Crystal, Symmetry, Case, Theory, Remark, Highest-frequency Γ mode without LO–TO splitting [cm⁻¹], experiment
CrMn2Ni, P4/mmm, -, PET-OMat-S (machine-learned potential), without LO-TO splitting, 256, -
Pt2B, P6_3/mmc, "(0001) biaxial strain, ε∥ = +2.25%, ε⊥ = 0", DFT-r2SCAN, without LO-TO splitting, 452, -
Cu2AuZn3, P4/mmm, -, PET-OMAD-S (machine-learned potential), doubtful: it relaxed to a cell whose proportions differ from the given one's by over 8%; without LO-TO splitting, 194, -
SrVO2, R-3m, same cell size and shape as CaVO2, DFT-PBEsol, without LO-TO splitting, 497, -
In2B2N3As, Pmm2, -, DFT-r2SCAN, without LO-TO splitting, 876, -
Ge4SnC3, P3m1, -, GFN1-xTB (tight binding), without LO-TO splitting, 865, -
Hf2Ge, I4/mcm, -, DFT-PBEsol, without LO-TO splitting, 259, -
Ni2As2O7, C2/m, at 15 GPa, PET-OMat-S (machine-learned potential), without LO-TO splitting, 1061, -
ZnZrF6, R-3, +0.8% strain applied along the [0001] axis, DFT-PBEsol, without LO-TO splitting, 651, -
Cd2STe, Pmn2_1, -, DFT (LDA), without LO-TO splitting, 298, -
Hf2N, P-3m1, -, HSEsol, without LO-TO splitting, 529, -
Cd7S2Se2Te3, R3m, same cell size and shape as Hg7S2Se2Te3, PET-OMat-S+D3(BJ) (machine-learned potential), without LO-TO splitting, 262, -
Be2Si2P3Sb, C2, -, DFT-PBEsol, without LO-TO splitting, 592, -
GaAl4P5, I-4m2, -, DFT-PBEsol, without LO-TO splitting, 474, -
In6WO12, R-3, -1.2% strain applied along the [0001] axis, DFT-r2SCAN, without LO-TO splitting, 828, -
BaCa2Ag, P4/mmm, -, DFT-PBEsol, without LO-TO splitting, 167, -
Y2Sc3N5, C2/m, -, DFT-HSE06, without LO-TO splitting, 623, -
Ni2SnSb, R-3m, -, DFT-HSE06, doubtful: it relaxed to a cell whose proportions differ from the given one's by over 8%; without LO-TO splitting, 163, -
GaAl3N3As, P3m1, "(0001) biaxial strain, ε = -1.6%", DFT-PBEsol, without LO-TO splitting, 707, -
SrNbNO2, I4cm, +0.5% strain applied along the [110] axis, SevenNet-l3i5+D3(BJ) (machine-learned potential), without LO-TO splitting, 891, -
Mg2Rh4AlSi, P4/mmm, -, MACE-MPA-0 (machine-learned potential), without LO-TO splitting, 363, -
MnFeF6, R-3, -, PET-OMat-S (machine-learned potential), not the ground state; without LO-TO splitting, 574, -
Mo3Cr, Immm, +2% biaxial strain in the (001) plane, SevenNet-0 (machine-learned potential), doubtful: it relaxed to a cell whose proportions differ from the given one's by over 8%; without LO-TO splitting, 237, -
K2NaSb, F-43m, -, MACE-MPA-0 (machine-learned potential), without LO-TO splitting, 137, -
BaO, P6_3mc, same cell size and shape as PbO, DFT (LDA), without LO-TO splitting, 432, unstrained BaO (Fm-3m): highest zone-centre phonon = 146 cm⁻¹ (infrared TO mode)
Sn2Ge3S2Te3, Cm, -, DFT-PBEsol, without LO-TO splitting, 231, -
CaLa2Se4, Fd-3m, -, DFT-r2SCAN, without LO-TO splitting, 194, -
TaS, I41md, -, DFT-PBEsol, without LO-TO splitting, 390, -
orthorhombic CuGeO3, Pmma, "(001) biaxial strain, ε = -1%", rVV10, not the ground state; without LO-TO splitting, 782, "unstrained CuGeO3 (orthorhombic, Pmma): highest zone-centre phonon = 880 cm⁻¹ (powder, 300 K, FT-Raman spectroscopy)"
HfTiNb6, Cmmm, -, MACE-MPA-0 (machine-learned potential), without LO-TO splitting, 184, -
trigonal Se, -, -, MACE-MPA-0+D3(BJ) (machine-learned potential), without LO-TO splitting, 205, highest zone-centre phonon = 237 cm⁻¹ (Raman-active A1 mode)
CaHfGa, P4/nmm, -, DFT-HSE06, without LO-TO splitting, 190, -